First-principles data

We ran rev-vdW-DF2 on a two-dimensional structure of WMoSeTe3 [Pm, #6] (1 layer) and found that its mean distance to the nearest neighbour is 2.638 Å, its height between the outermost atoms is 3.709 Å, its lattice constant a is 3.471 Å and its lattice constant b is 6.010 Å.
When HfZrCl8 [P2, #3] is calculated with PET-MAD-S 1.6+D3(BJ) (machine-learned potential), the volume is 27.3 Å³ per atom.
When a two-dimensional structure of SnGeSSe3 [Cm, #8] (2 layers) is calculated with HSE06@PBE, the theoretical smallest direct gap is 0.943 eV.
When a two-dimensional structure of Hf2PS2Cl [Pm, #6] (1 layer) is calculated with PBE+D3(BJ), the formation energy is -1.30 eV per atom.
When a neutral missing La atom (VLa) in CsCl-type LaHg (32-atom cell, Hg-rich) is calculated with PET-MAD-S 1.6 (machine-learned potential), the formation energy is 0.60 eV.
We ran PBE+D3(BJ) on In3Sb3SeTe5S3 [Cm] and found that its density is 6.126 g/cm³, its mean distance to the nearest neighbour is 2.781 Å, its lattice constant a is 20.92 Å, its lattice constant b is 4.108 Å, its lattice constant c is 10.78 Å and its β of the conventional cell is 117.0 °.
When Sr2Sb2BiP [Imma, #74] is calculated with MACE-MPA-0 (machine-learned potential), the highest zone-centre vibration of the computed cell is 324.9 cm⁻¹.
We ran r²SCAN on In2Ga2S2TeSe [P31m, #157] (remark: doubtful: it includes the strain energy of another functional's geometry) and found that its energy of mixing from InGaSSe and InGaSTe in the P-6m2 structure is -1.150 meV/atom.
When Ta3CN2 [Cm, #8] is calculated with PBE, the density of states within about 0.4 eV of the Fermi level is 0.223 states/eV per atom.
When the (110) surface of AgGaTe2 [I-42d] (8.9 Å film) is calculated with PBE (remark: doubtful: it includes the strain energy of another functional's geometry), the surface energy is 0.20 J/m².
When the (111) surface of vacancy-ordered double perovskite Cs2SnCl6 [Fm-3m] (17.9 Å film) is calculated with LDA (remark: doubtful: it includes the strain energy of another functional's geometry), the surface energy is 0.14 J/m².
When a (11-20) film of AuCd (about 8 Å thick, with In for the outermost Cd) is calculated with PBEsol, the mean distance to the nearest neighbour is 2.800 Å, the height between the outermost atoms is 6.452 Å and the distance from a replaced site to the nearest atom of the rest of the film is 2.795 Å.
We ran PET-OMat-S (machine-learned potential) on Al2Ga2P3As [Amm2, #38] and found that its elastic Debye temperature is 429.0 K.
We ran PBE+D3(BJ) on P2S3 [P-1] and found that its theoretical band gap is 1.71 eV.
We ran PBE on the (100) surface of ZnTeO4 [Pnma] (4.9 Å film) and found that its surface energy is 1.30 J/m².
When an InAlNSb(11-20) slab [P3m1, #156] (3.9 Å film) is calculated with PBEsol, the electron affinity is 3.64 eV.
We ran PBE on a neutral missing Hf atom (VHf) in a sheet of HfSeTe (under +4.8% of biaxial strain in its plane, 36-atom cell) and found that its work function is 5.52 eV.
When Se at the As position (SeAs) in K2Mg2SbAs [C2/c, #15] (1 in 4) is calculated with r²SCAN, the lattice constant a is 9.417 Å, the lattice constant b is 16.02 Å, the lattice constant c is 6.677 Å, the mean distance from the doped site to its 4 nearest neighbours is 2.772 Å and the change in volume per atom is 1.468 %.
When a Li2AuP(0001) slab [P63/mmc, #194] (11.7 Å film) is calculated with PBEsol, the density of states within about 0.2 eV of the Fermi level is 0.081 states/eV per atom.
We ran LDA on Ca4PSbO [I4mm] and found that its hole mass (harmonic mean over directions) is 0.305 m_e, its shear modulus (Hill average) is 41.48 GPa, its Young's modulus (Hill average) is 101.4 GPa, its elastic constant C11 is 134.2 GPa and its elastic constant C12 is 31.97 GPa.
We ran PBE on Ga4PAs2Sb [Cm, #8] (remark: doubtful) and found that its shear modulus (Hill average) is 38.14 GPa, its Young's modulus (Hill average) is 93.98 GPa, its Poisson's ratio (Hill average) is 0.232, its Vickers hardness (empirical estimate) is 5.759 GPa, its longitudinal speed of sound in a polycrystal is 4.707 km/s and its transverse speed of sound in a polycrystal is 2.780 km/s.
We ran PBEsol on neutral interstitial O (O_i) in cubic WO3 (32-atom cell) and found that its net spin moment of the cell is 2.038 μB and its largest spin moment on one atom is 1.552 μB.
We ran LDA on SnGeSb4S8 [Cm, #8] and found that its formation energy is -0.32 eV per atom.
We ran PBE+D3(BJ) on In3GaSe2S2 [P3m1, #156] and found that its lattice constant a is 3.885 Å and its lattice constant c is 16.31 Å.
When ZrS [P4/nmm, #129] is calculated with LDA, the density of states within about 0.4 eV of the Fermi level is 0.579 states/eV per atom.
Experimentally, ZnO (P63mc) has a band gap of 3.25 eV (direct). When B1 ZnO is calculated with GW (G0W0 from PBE), the theoretical band gap is 2.04 eV.
When the (010) surface of Al2GaAs3 [Imm2] (18.3 Å film) is calculated with PBEsol (remark: doubtful: it includes the strain energy of another functional's geometry), the surface energy is 0.85 J/m².
When a neutral missing vanadium atom (Va_V) in VTaC2 [P4/mmm, #123] (32-atom cell, from the pure elements) is calculated with rSCAN (remark: doubtful: it includes the strain energy of another functional's geometry), the formation energy is 4.03 eV.
When Au substituting for Cu (next to 8 Al and 3 Co) in CoNiCu2Al6 [P3m1] (1 in 6) is calculated with PET-MAD-S 1.6 (machine-learned potential), the substitution energy is -0.12 eV.
We ran PBE on the (101) surface of PtPb4 [P4/nbm] (8.9 Å film) (remark: doubtful: it includes the strain energy of another functional's geometry) and found that its surface energy is 0.42 J/m².
In experiments on CsPbI3 (Pnma), the formation enthalpy is -538.9 kJ/mol (solution calorimetry in DMSO). When CsPbI3 [P4/mbm] is calculated with TPSS (remark: doubtful: it includes the strain energy of another functional's geometry), the formation energy is -1.14 eV per atom.
We ran r²SCAN on the (100) surface of D023 ZrAl3 [I4/mmm] (6.0 Å film) and found that its mean distance to the nearest neighbour is 2.823 Å, its distance between the film's outermost nuclei is 4.218 Å and its shortest distance between two atoms is 2.783 Å.